LaPdIn$_2$Si in Imm2
functional: HSEsol
V/N: 21.4 Å3/atom

chalcopyrite zinc germanium arsenide
functional: DFT-PBEsol
V/N: 22.4 Å3/atom
experiment: volume = 22.40 Å³/atom (diffraction)

Na2Li2SnO4 in C2/m, +3% uniaxial strain along [100]
functional: SevenNet-0 (machine-learned potential)
V/N: 12.7 Å3/atom

Cs$_2$AlVTe$_4$ in C2
functional: HSE12s
V/N: 43.0 Å3/atom

CaAlF6 in Fm-3m, -0.75% uniaxial strain along [111]
functional: DFT-HSE06
V/N: 16.6 Å3/atom

Ca$_2$Al$_2$S$_5$ in Ima2
functional: MS-B86bl
V/N: 21.8 Å3/atom

RbRhTe$_2$ in R-3m
functional: PET-MAD-S 1.6 (machine-learned potential)
V/N: 29.3 Å3/atom

NbZrN in P4/nmm
functional: AM05
V/N: 14.4 Å3/atom

SrNb2Si2C in P4/mmm
functional: DFT-r2SCAN
V/N: 18.0 Å3/atom

KZnAuSe$_2$ in Cmme
functional: r²SCAN+D3(BJ)
V/N: 26.0 Å3/atom

Cs$_2$HgF$_5$ in P4/mmm
functional: DFT (LDA)
V/N: 20.2 Å3/atom

Ba$_2$Cd in C2/m
functional: PET-MAD-S 1.6 (machine-learned potential)
V/N: 46.5 Å3/atom
experiment: Ba2Cd (I4/mmm): volume = 46.23 Å³/atom (diffraction)